Computed values

| compound | symmetry | system | method | remark | result | experiment |
|---|---|---|---|---|---|---|
| PbSc2SnO6 | R3 | - | HSE06 | - | calculated smallest direct gap 3.588 eV | - |
| CsCaAs | P4/nmm | - | BLYP | - | calculated smallest direct gap 1.524 eV | - |
| MgZnSe2 | P3m1 | - | PBEsol | - | static dielectric constant 8.8 | - |
| delafossite AgAlO2 | R-3m | - | r²SCAN | - | shear modulus (Hill average) 64.54 GPa; Young's modulus (Hill average) 172.5 GPa; elastic constant C11 321.8 GPa; elastic constant C12 90.86 GPa; elastic constant C13 67.18 GPa; elastic constant C33 510.5 GPa | - |
| CaZn2As2 | P-3m1 | -2% biaxial strain in the (0001) plane | PBEsol | without LO-TO splitting | highest zone-center phonon 219 cm⁻¹ | - |
| In3AlAs3Sb | Pm | - | PBEsol | without LO-TO splitting | highest zone-center phonon 322 cm⁻¹ | - |
| rock-salt lanthanum phosphide | Fm-3m | - | WC | - | density of states within about 0.4 eV of the Fermi level 0.210 states/eV per atom | - |
| SrB2O4 | Cccm | on the lattice of CaB2O4 | PBEsol | - | lowest optical phonon at the zone centre (negative if imaginary) -42.12 cm⁻¹; mean electronic relative permittivity 3.050; long-wavelength refractive index (mean over directions) 1.746 | unstrained SrB2O4 (Pbcn): refractive index 1.65 (powder, at 589 nm, middle principal value, grain immersion) |
| MgCdZn2S4 | P-42m | (001) biaxial strain, ε = -2% | HSE06+BSE | - | refractive index at 589 nm with excitons 2.566 | - |
| cadmium gallium telluride | R-3m | - | TM | doubtful: it includes the strain energy of another functional's geometry | formation energy -0.25 eV per atom | - |
| Cs2TlVSe4 | I-42m | -0.75% strain applied along the [110] axis | r²SCAN | - | energy relative to the unstrained cell 0.018 meV/atom; uniaxial stress, positive in tension -0.022 GPa | - |
| BaCuBSe3 | C2/m | - | HSE06 | - | calculated smallest direct gap 1.817 eV | - |
| K2Li2SeTe | P4mm | - | PBEsol | - | volume 26.5 Å³ per atom | - |
| PZO | P21/m | - | r²SCAN | - | shortest distance from Zr to its first shell of neighbours 2.056 Å; longest distance from Zr to its first shell of neighbours 2.363 Å | - |
| ZrMo2SiC4 | P3m1 | - | r²SCAN | without LO-TO splitting | highest zone-center phonon 765 cm⁻¹ | - |
| HgGaAsTe | Cm | - | optB88-vdW | - | density of states within about 0.4 eV of the Fermi level 0.099 states/eV per atom | - |
| Sc2InAlN4 | Pm | +2% [010] uniaxial strain, lateral dimensions fixed | MACE-MPA-0 (machine-learned potential) | - | energy relative to the unstrained cell 3.468 meV/atom; uniaxial stress, positive in tension 4.026 GPa | - |
| ScInN2 | P3m1 | - | r²SCAN | - | formation energy -1.02 eV per atom | - |
| PbClI | P-1 | - | B1WC | - | calculated band gap 3.47 eV | - |
| strontium orthoplumbate | P21/m | - | HSE06 | doubtful | hole mass (harmonic mean over directions) 3.179 m_e | - |
| MnAlF5 | Immm | (100) biaxial strain, ε = +2.4% | CHGNet 0.3.0 (machine-learned potential) | without LO-TO splitting | highest zone-center phonon 616 cm⁻¹ | - |
| Cu2InBSe4 | I-4 | - | PBEsol | - | electron effective mass 0.08 electron masses | - |
| InGa2P3 | I-4m2 | at 2 GPa | PET-MAD-S 1.6 (machine-learned potential) | without LO-TO splitting | highest zone-center phonon 371 cm⁻¹ | - |
| TaCr2Mn | F-43m | - | AM05 | - | density of states within about 0.2 eV of the Fermi level 0.699 states/eV per atom; mean Fermi velocity 2.377 10⁵ m/s | - |